First-principles data

Ga1 O8 Sc1 Ta2 (space group Cm, #8) was studied in hybrid DFT (HSE06), where its calculated minimum vertical band gap equals 5.992 eV.
K2GeF6 (space group P-3m1) was studied in vdW-DF-cx, where its calculated minimum vertical band gap equals 5.630 eV.
AlBiTe (space group Pnma) was studied in B3PW91, where its calculated minimum vertical band gap equals 2.022 eV and its 50th-percentile optical transition energy equals 4.314 eV.
Within hybrid DFT (HSE06), Ca2Lu3ScO8 (space group Cm) is found to have a calculated minimum vertical band gap of 4.869 eV.
Ge1 Os1 (space group P2_13, #198) was studied in DFT-PBEsol, where its calculated minimum vertical band gap equals 0.395 eV.
Within DD-PBE0, CuH3NBr (space group P21) is found to have a calculated minimum vertical band gap of 3.596 eV.
C14H10N4O4 (space group P-1, #2) (ε_[100] = -0.8%, uniaxial) was studied in HSE06+D3(BJ), where its calculated minimum vertical band gap equals 4.248 eV.
C26H26Br2N2Te3 (space group P-1, #2) was studied in HISS, where its calculated minimum vertical band gap equals 1.452 eV.
Bi2WO6 (space group C2/m) was studied in mBJ, where its calculated minimum vertical band gap equals 2.833 eV.
Within evGW@r2SCAN, C16H22O8 (space group P-1, #2) (at 1 gigapascals) is found to have a calculated minimum vertical band gap of 6.173 eV.
Within DFT (LDA), In1 Se6 Tl1 Zn3 (space group R3, #146) is found to have a calculated minimum vertical band gap of 0.356 eV.
Be1 Hg1 Pb1 Se4 (space group I-4, #82) was studied in revM11, where its calculated minimum vertical band gap equals 4.814 eV.
Within HSE06+D3(BJ), C2H6Br5SeTa (space group Cmc2_1, #36) ((100) biaxial strain, ε = +0.8%) is found to have a calculated minimum vertical band gap of 2.940 eV, a hole conductivity effective mass (directional harmonic mean) of 2.074 m0, an E_strained − E_unstrained of 0.142 meV atom⁻¹ and a mean in-plane normal stress in the tension-positive convention of 0.153 GPa.
C10H10F6ClN2P (space group C2/m, #12) ([100]–[010] shear strain: +4.5%) was studied in r2SCAN+rVV10 (remark: doubtful: the differences between the cells may be largely numerical noise or rounding), where its calculated minimum vertical band gap equals 4.557 eV.
Na2 Si1 Te4 Zn1 (space group I-4, #82) was studied in hybrid DFT (HSE06), where its calculated minimum vertical band gap equals 2.634 eV and its hole conductivity effective mass (directional harmonic mean) equals 0.447 m0.
palmierite-type barium orthovanadate ((0001) biaxial strain, ε = +2%) was studied in evGW@r2SCAN, where its calculated minimum vertical band gap equals 7.366 eV. When unstrained Ba3V2O8 (R-3m) is measured, the band gap is 3.57 eV (powder, UV-vis diffuse reflectance).
Ba4Zr3S10 (space group I4/mmm) (+3% uniaxial strain along [110], other dimensions held) was studied in hybrid DFT (HSE06), where its calculated minimum vertical band gap equals 1.579 eV, its E_strained − E_unstrained equals 8.048 meV atom⁻¹ and its uniaxial stress σ (positive in tension) equals 3.173 GPa.
Cs2NaLi2Br5 (space group P1) (-3% uniaxial strain along [100]) was studied in PBEsol+D3, where its calculated minimum vertical band gap equals 4.283 eV.
Within LAK, Mg5 S1 Se1 Te3 (space group R3m, #160) is found to have a calculated minimum vertical band gap of 2.508 eV.
Within HSE06+D3(BJ), POFCl2 (space group P21/c) is found to have a calculated minimum vertical band gap of 7.090 eV.
copper(I) phosphate (Cu3PO4) (space group P-3m1, #164) was studied in rev-vdW-DF2, where its calculated minimum vertical band gap equals 0.846 eV.
Br2 Cl2 I2 Rb2 Te1 (space group C2/m, #12) was studied in evGW0@r2SCAN, where its calculated minimum vertical band gap equals 3.946 eV.
Within evGW0@r2SCAN, HfTi7O16 (space group P1) is found to have a calculated minimum vertical band gap of 4.210 eV.
Within evGW@r2SCAN, lead sulfide (PbS) (space group Amm2, #38) is found to have a calculated minimum vertical band gap of 1.142 eV. When PbS (rocksalt, Fm-3m) is measured, the smallest direct gap is 0.41 eV (300 K, direct).
Within rVV10, nitrosyl chloride (NOCl) (space group Pnma, #62) (at 4 gigapascals) is found to have a calculated minimum vertical band gap of 1.386 eV.
Within rVV10, C6H14N8NiO2 (space group P2_1/c, #14) (at 8 gigapascals) is found to have a calculated minimum vertical band gap of 1.109 eV.
Ge5 S2 Se4 Sn1 (space group C2/m, #12) was studied in ωB97X, where its calculated minimum vertical band gap equals 4.150 eV.
Ba2BiTaO6 (space group C2/m) (+1.5% uniaxial strain along [001]) was studied in hybrid DFT (HSE06), where its calculated minimum vertical band gap equals 3.470 eV, its 50th-percentile optical transition energy equals 8.499 eV, its E_strained − E_unstrained equals 1.757 meV atom⁻¹ and its uniaxial stress σ (positive in tension) equals 2.598 GPa. In the lab, Ba2BiTaO6 (R-3) shows a band gap of 3.2 eV (film, 40 nm, optical absorption).
C12H6N2O2S (space group P2_1/c, #14) was studied in HSE06+D3, where its calculated minimum vertical band gap equals 3.381 eV.
Within DFT-PBEsol, Li1 Na1 S2 Zn1 (space group I-4m2, #119) is found to have a calculated minimum vertical band gap of 2.083 eV. As measured, Li1 Na1 S2 Zn1 (alloy, P-3m1) has a band gap of 3.41 eV (UV-Vis transmission).
Within hybrid DFT (HSE06), Ag4 Al2 Ga1 In1 S8 (space group Amm2, #38) is found to have a calculated minimum vertical band gap of 2.087 eV and a 50th-percentile optical transition energy of 7.380 eV.
Within r2SCAN+D3(BJ), C8H12 (space group C2/c, #15) (at 4 gigapascals) is found to have a calculated minimum vertical band gap of 6.367 eV.